Computed values

Q: What does SevenNet-l3i5 (machine-learned potential) give for InAl4N2P3 [R3m]?
A: The E_form is -0.5 eV/atom.

Task: estimate the vdW-DF2 result for FrCuF3 [I4/mcm].
Answer: lowest optical-branch frequency at the BZ center (negative for an imaginary mode) 51.12 cm-1

Q: What does DFT (PBEsol) give for Rb substituting for Ba in Ba2BiTaO6 [C2/m] (1 in 8)?
A: The theoretical maximum gap around the Fermi energy is 2.602 eV and the theoretical energy separation between the highest filled and lowest empty states is 0.000 eV.
In experiments on Ba2BiTaO6 (R-3), the band gap is 3.2 eV (film, 40 nm, optical absorption).

Q: What does HSE06 hybrid DFT give for MgTi2O4 [#141]?
A: The DOS near EF (about ±0.4 eV) is 0.039 states/eV per atom, the spin polarization near the Fermi level is 99.87 % and the max. atomic spin moment ms is 0.793 Bohr magnetons.

Q: What does HSE06 hybrid DFT give for the neutral C interstitial in ScHf3Zn8 [#156] (36-atom cell, from the pure elements) (remark: doubtful: it includes the strain energy of another functional's geometry)?
A: The energy of formation is 1.1 eV.

Q: What does r²SCAN+SOC give for Zr substituting for Ti (13-fold site) in Ti6FeIn2 [P-62m] (1 in 18)?
A: The DOS near EF (about ±0.4 eV) is 1.098 states/eV per atom.

Q: What does r2SCAN meta-GGA give for a neutral Cu-on-Sn antisite defect in Pd2CuSn [#123] (32-atom cell)?
A: The mean radial displacement of the defect's first coordination shell (positive outward) is -0.054 Å and the maximum host-atom displacement is 0.100 Å.

Task: estimate the PBEsol+D3 result for ordered GaP0.2As0.6Sb0.2 [#160].
Answer: theoretical energy separation between the highest filled and lowest empty states 0.000 eV

Task: estimate the HSE06 hybrid DFT result for substitutional Pd on the Co site in Co2B [#140] (1 in 16) (remark: doubtful: the cells may be in different spin or electronic states, so their differences needn't come from the stated change).
Answer: DOS near EF (about ±0.4 eV) 0.184 states/eV per atom, spin polarization near the Fermi level 25.44 %, net spin magnetization integrated over the cell 23.31 Bohr magnetons and max. atomic spin moment ms 2.046 Bohr magnetons

Task: estimate the rev-vdW-DF2 result for the (010) surface of Ag2GeS3 [Cc] (18.1 Å film).
Answer: ionization energy 5.7 eV

Q: What does HSE06+D3 give for an isolated sheet of ScOI [#12] (2 layers)?
A: The theoretical electronic band gap is 3.1 eV.

Task: estimate the r²SCAN+rVV10 result for a neutral W vacancy (next to 1 S and 5 Se) in TaW3S3Se5 [Pm] (24-atom cell, from the pure elements).
Answer: energy of formation 4.8 eV

Task: estimate the r²SCAN+D3(BJ) result for SnSSe [Pccm].
Answer: cell parameter a 6.283 Å, lattice parameter b 9.101 Å, lattice constant c 6.535 Å, crystallographic density Dx 4.083 g/cc, average distance from each atom to its closest neighbor 2.484 Å and mean bond length at the Sn site for 4-fold coordination 2.484 Å

Task: estimate the optB88-vdW result for the (100) face of ZrNbSb [#62] (3.7 Å film) (remark: doubtful).
Answer: DOS near EF (about ±0.2 eV) 1.097 states/eV per atom

Q: What does DFT (PBEsol) give for the (010) face of Sr2PdGe2 [#12] (8.8 Å film)?
A: The WF is 3.0 eV.

Q: What does N12 give for substitutional Si on the As site in Li4BaAs2 [#166] (1 in 14)?
A: The substitution energy E_sub is 2.4 eV.

Q: What does rev-vdW-DF2 give for GaAlSe3 [#12]?
A: The theoretical smallest direct gap is 1.218 eV.

Q: What does HSE06 hybrid DFT give for the (100) face of AgInS2 [#31] (4.1 Å film)?
A: The electron affinity (EA) is 3.6 eV.

Q: What does DFT (PBEsol) give for the (100) surface of Pt5Sn [Cmmm] (10.0 Å film)?
A: The WF is 5.3 eV.

Task: estimate the vdW-DF2 result for substitutional Sn on the Mg site in MgCN2 [#166] (1 in 8) (remark: doubtful: it includes the strain energy of another functional's geometry).
Answer: substitution energy E_sub 4.7 eV

Q: What does DFT-LDA give for Bi substituting for Ir in Ca5Ir3O12 [P-62m] (1 in 6) (remark: doubtful: it includes the strain energy of another functional's geometry)?
A: The substitution energy E_sub is 0.3 eV.

Q: What does r²SCAN+D4 give for a neutral F interstitial in BaLa2S4 [Cmcm] (28-atom cell) (remark: doubtful: the moment doesn't fit the electron count, so bands are partly filled on this k-mesh)?
A: The net spin magnetization integrated over the cell is 0.860 Bohr magnetons and the max. atomic spin moment ms is 0.132 Bohr magnetons.

Q: What does DSH give for substitutional Nb on the vanadium site in CsVN2 [#227] (1 in 8)?
A: The theoretical maximum gap around the Fermi energy is 1.428 eV and the theoretical energy separation between the highest filled and lowest empty states is 1.428 eV.

Q: What does HSE12s give for the (0001) face of V4Mo [#166] (13.0 Å film)?
A: The DOS near EF (about ±0.2 eV) is 1.046 states/eV per atom.

Task: estimate the HSE06 hybrid DFT result for a neutral V-on-Ni antisite in V3Pt4Ni [Pmmm] (32-atom cell, from the pure elements) (remark: doubtful: it includes the strain energy of another functional's geometry).
Answer: energy of formation -1.3 eV

Task: estimate the BEEF-vdW result for substitutional Se on the O site in cubic antiperovskite Ba3SnO (1 in 8).
Answer: substitution energy E_sub 3.0 eV

Q: What does HSE06 hybrid DFT give for Ba2Pt3 [#64]?
A: The DOS near EF (about ±0.2 eV) is 0.238 states/eV per atom.

Q: What does DFT (PBEsol) give for the (110) face of ZrNbO4 [#109] (7.2 Å film)?
A: The WF is 4.2 eV.

Q: What does r2SCAN meta-GGA give for a neutral vacant Ti site in Ti2VAu [#131] (32-atom cell, from the pure elements)?
A: The energy of formation is 2.1 eV.

Q: What does HSE06 hybrid DFT give for the (010) face of Ta2NbP [#63] (4.8 Å film) (remark: doubtful: it includes the strain energy of another functional's geometry)?
A: The specific surface energy is 2.8 J m-2.

Q: What does SevenNet-l3i5 (machine-learned potential) give for the (010) surface of In2AlF6 [C2/m] (7.2 Å film)?
A: The specific surface energy is 0.1 J m-2.

Task: estimate the vdW-DF-cx result for the (10-11) surface of W6Ag [R-3] (7.8 Å film).
Answer: WF 4.0 eV